DFT results

DFT (PBE) gives Li2CdSiSe4 (space group I-4, #82) (under biaxial strain of +2.4% in the (001) plane) a mean electron mass of 0.26 electron masses. SCAN gives indium monosulfide (space group Pnma, #62) (remark: doubtful: it includes the strain energy of another functional's geometry) an energy relative to the Pnnm structure of 118.4 meV/atom. SevenNet-l3i5 (machine-learned potential) gives CaBi2Pb (space group P4/mmm, #123) (ε_[100] = +0.5%, uniaxial) an energy relative to the unstrained cell of 0.016 meV/atom and a uniaxial stress, positive in tension of 0.034 GPa. GFN1-xTB (tight binding) predicts that Cu4ICl3 (space group P-43m, #215) (under biaxial strain of -1% in the (111) plane) has a hole mass (harmonic mean over directions) of 1.894 m_e, an energy relative to the unstrained cell of 1.158 meV/atom and a mean in-plane stress, positive in tension of -0.817 GPa. DFT (PBE) predicts that TaNbRu2 (space group P4/mmm, #123) (under biaxial strain of -1.2% in the (001) plane) has a density of states within about 0.2 eV of the Fermi level of 0.863 states/eV per atom, an energy relative to the unstrained cell of 4.147 meV/atom and a mean in-plane stress, positive in tension of -3.707 GPa. DFT-LDA predicts that In2PAs (space group P-4m2, #115) (+2% strain along [001], no Poisson relaxation) (remark: without LO-TO splitting) has a top optical phonon of 297 cm⁻¹. revPBE+D3(BJ) gives TlSbI4 (space group Cmmm) a hole mass (harmonic mean over directions) of 0.364 m_e. GW (G0W0@PBE) predicts that h-scandium nitride (space group P6_3/mmc, #194) (initial structure: wurtzite) has a calculated smallest direct gap of 2.204 eV. When ScN (rock-salt, Fm-3m) is measured, the smallest direct gap is 2.1 eV. DFT (PBEsol) gives CoFe (space group Cmm2) (+1.5% biaxial strain in the (010) plane) a volume of 11 Å³ per atom. In experiments on unstrained CoFe (Pm-3m), the volume is 11.66 Å³/atom (diffraction). DFT (PBEsol) predicts that Ru2CoNi (space group R-3m, #166) (under biaxial strain of -1.2% in the (11-20) plane) has a volume of 12 Å³ per atom. PBE+D3(BJ) predicts that AuAgO8Cl2 (space group R3m, #160) (remark: doubtful) has a hole mass (harmonic mean over directions) of 1.417 m_e. AM05 predicts that α-zirconium monosilicide (under biaxial strain of -2.4% in the (001) plane, other dimensions fixed) has a density of states within about 0.2 eV of the Fermi level of 0.259 states/eV per atom. r2SCAN meta-GGA gives Th2Au (space group I4/mcm, #140) (remark: without LO-TO splitting) a top optical phonon of 117 cm⁻¹. PW91 gives Ta3TiC4 (space group Pmmm, #47) (+3% strain along [010], no Poisson relaxation) (remark: doubtful: the k-mesh, or the interpolation on it, may be too coarse) a density of states within about 0.2 eV of the Fermi level of 0.343 states/eV per atom. DFT (PBEsol) gives SnPbSeTe (space group Cm, #8) (remark: doubtful: the gap is so narrow that the bands may be crossed or inverted) a calculated smallest direct gap of 0.126 eV. GFN1-xTB (tight binding) gives NbWMo2S8 (space group Pmm2) (at 6 GPa) a density of states within about 0.4 eV of the Fermi level of 0.310 states/eV per atom.